First-principles data

BaBe₃O₄ (space group P6̄2c, hexagonal) / GGA-PBE / cell volume per atom 11.1 A^3/atom
epsilon-triiron nitride, under biaxial strain of +1% in the (112̄0) plane / GGA-PBEsol / electronic DOS in a window of about ±0.2 eV centered on the Fermi energy 0.857 states/eV per atom / DOS spin polarization near EF -37.32 % / highest spin magnetic moment among all atomic sites 2.006 μ_B / mean in-plane stress σ∥ (positive = tensile) 3.577 GPa; vs measured: unstrained Fe3N (P6322): ordered moment 2.2 μB (powder, for Fe, 4.2 K, time-of-flight neutron diffraction)
Al2TeSe (space group P63mc) / vdW-DF-C09 / E_form -0.51 eV/atom
rutile TiO2 (space group P42/mnm) / PET-OMAD-S+D3(BJ) (machine-learned potential) / elastic stiffness constant C11 45.97 GPa / elastic stiffness constant C12 425.3 GPa / elastic stiffness constant C13 161.8 GPa / elastic stiffness constant C33 483.2 GPa / elastic stiffness constant C44 119.1 GPa; vs measured: C11 273 GPa (rutile, single crystal, 293 K), C12 175 GPa (single crystal, 300 K), C13 146.6 GPa (rutile, single crystal), C33 479 GPa (rutile, single crystal), C44 123.9 GPa (rutile, single crystal)
Cs₂FBr (space group P4/mbm, tetragonal) / GW (G0W0@PBE) / computed direct band gap 6.564 eV
YPdGaO₄ (space group I4mm, tetragonal) / GGA-PBE / E_form -1.75 eV/atom
In3GaO6 (space group R3) / DFT-LDA / cell volume per atom 11.6 A^3/atom
IrCu₂ (space group P3̄m1, trigonal) / vdW-DF-cx / computed bandgap 0.00 eV
ordered GaP₀.₅As₀.₅ (space group P3m1, trigonal), ε_[0001] = +1.6%, uniaxial / PET-OMat-S+D3(BJ) (machine-learned potential) / cell volume per atom 21.8 A^3/atom
In₂GeSiO₇ (space group C2/m, monoclinic), C2/m configuration, 100% heteroatomic pairs / MS2 (remark: doubtful: it includes the strain energy of another functional's geometry) / energy relative to the ordered Cm structure 0.458 meV atom⁻¹
FeSi-type ruthenium monosilicide (space group P2₁3, cubic), [001] axis strained by +1.5%, remaining dimensions unchanged / GGA-PBE / computed direct band gap 0.304 eV; vs measured: unstrained RuSi (P213): band gap 0.26 eV (electrical transport)
InGa₂As₃ (space group P3m1, trigonal) / DFT-LDA (remark: doubtful) / Voigt–Reuss–Hill shear modulus 35.36 GPa / Young's modulus E in the Hill approximation 90.22 GPa / elastic stiffness constant C11 116.7 GPa / elastic stiffness constant C12 45.95 GPa / elastic stiffness constant C13 35.41 GPa / elastic stiffness constant C33 136.6 GPa
rutile-type iridium oxide / r2SCAN meta-GGA / cell volume per atom 10.6 A^3/atom; vs measured: volume 10.68 Å³/atom (diffraction)
ordered Mg₀.₂₅Zn₀.₇₅O (space group Pm, monoclinic) / BLYP / energy relative to the ordered Cc structure 0.134 meV atom⁻¹
rock-salt CaTe (space group Fm-3m) / GGA-PBE / density 4.250 g/cm³ / mean nearest-neighbour distance 3.200 Å / a 6.399 Å / Ca-site bond length averaged over the 6 nearest neighbours 3.200 Å; vs measured: density 4.33 g/cm³ (B1), a = 6.356 Å (NaCl type, 298 K)
ordered Ta₁.₆Nb₀.₄C (space group C2/m, monoclinic), ε_[100] = +3%, uniaxial / GGA-PBEsol / computed bandgap 0.00 eV
lithium gallate (space group P3m1, trigonal) / SevenNet-l3i5 (machine-learned potential) / E_form -1.85 eV/atom
SnSiO4 (space group C2) / GGA-PBE (remark: without LO-TO splitting) / highest optical phonon frequency at Γ 1123 cm-1
Fe₆GaBi (space group P6̄m2, hexagonal), spin-unpolarized / GGA-PBE / computed bandgap 0.00 eV
ScGaN2 (space group Cm), -2.25% biaxial strain in the (001) plane / DFT-LDA / hole effective mass mh* harmonically averaged over directions 0.530 mₑ / E(ε) − E(0) 11.17 meV atom⁻¹ / mean in-plane stress σ∥ (positive = tensile) -6.754 GPa
rock-salt scandium nitride / HSEsol / computed bandgap 0.84 eV; vs measured: band gap 0.9 eV
ordered Ge₀.₅Si₀.₅C (space group P3m1, trigonal) / optB86b-vdW (remark: doubtful: it includes the strain energy of another functional's geometry) / E_form 0.63 eV/atom
ordered Sn₀.₂₅Si₀.₇₅C (space group P4̄3m, cubic), ε_[111] = -0.5%, uniaxial / PET-MAD-S 1.6 (machine-learned potential) (remark: without LO-TO splitting) / highest optical phonon frequency at Γ 833 cm-1
IrPt₂NiSi₄ (space group Pm, monoclinic) / PET-OMat-S (machine-learned potential) / incompressibility 184 GPa
NaGaSe₂ (space group I4/mcm, tetragonal), in the NaGaTe₂ lattice / PET-OMat-S (machine-learned potential) (remark: without LO-TO splitting) / highest optical phonon frequency at Γ 237 cm-1
WSTe (space group P-3m1), -1.5% biaxial strain in the (0001) plane / DFT-LDA / E(ε) − E(0) 7.168 meV atom⁻¹ / mean in-plane stress σ∥ (positive = tensile) -3.739 GPa
NaBaZrBiO₆ (space group P4/nmm, tetragonal), ε_[110] = -1%, uniaxial / MACE-MPA-0 (machine-learned potential) / E(ε) − E(0) 1.204 meV atom⁻¹ / uniaxial tensile stress (negative in compression) -2.577 GPa
ordered Sc₀.₅Al₀.₅N (space group P4/mmm, tetragonal) / MS2 / computed direct band gap 1.097 eV
MgB₂Br₈ (space group P3̄m1, trigonal), external pressure of 8 GPa / PBE+D3(BJ) / cell volume per atom 21.0 A^3/atom
ZrPtS₄, 2D sheet / GGA-PBE / computed bandgap 0.84 eV
MgCu₂N₂ (space group P3̄m1, trigonal) / PET-OMAD-S (machine-learned potential) / Voigt–Reuss–Hill shear modulus 45.35 GPa / Young's modulus E in the Hill approximation 123.6 GPa / elastic stiffness constant C11 216.8 GPa / elastic stiffness constant C12 130.5 GPa / elastic stiffness constant C13 130.6 GPa / elastic stiffness constant C33 160.7 GPa
Sr₂ScTaO₆ (space group Pmm2, orthorhombic) / WC / E_form -3.46 eV/atom